ordered Hg₀.₅Zn₀.₅Cl₂, 2D slab, uniaxial strain of +1.5% in the sheet plane, transverse to the shortest primitive vector by DFT (PBE) -> ionization potential 7.54 eV
face-centered cubic Tc by PW91 -> volume 14.5 Å³ per atom [experiment: Tc (P63/mmc): volume = 14.30 Å³/atom (diffraction)]
ordered W₀.₅Mo₀.₅S₀.₅Se₁.₅ (space group P3m1, no. 156), (0001) biaxial strain, ε = +1.5% by GFN1-xTB (tight binding) -> mean electron mass 0.93 electron masses
Si (space group C2/m, no. 12), (001) biaxial strain, ε = -0.8% by r2SCANh -> calculated band gap 0.89 eV [experiment: unstrained Si (cubic, Fd-3m): band gap = 1.11 eV]
Zr5SiN8 (space group F-43m) by r2SCAN+rVV10 -> hole mass (harmonic mean over directions) 0.743 m_e
MnFe₂Al (space group I4/mmm, no. 139) by DFT (PBEsol) -> lattice constant a 3.959 Å, lattice constant c 5.589 Å, density 7.340 g/cm³, mean distance to the nearest neighbour 2.423 Å
Hf₅ZrN₆ (space group P2/m, no. 10) by PET-OMat-S (machine-learned potential) (remark: without LO-TO splitting) -> top optical phonon 517 cm⁻¹
ordered Ge₀.₅Si₀.₅O₂ (space group P4̄2₁m, no. 113), (001) biaxial strain, ε = +2.4% by DFT (PBEsol) -> strain normal to the (001) plane -1.246 %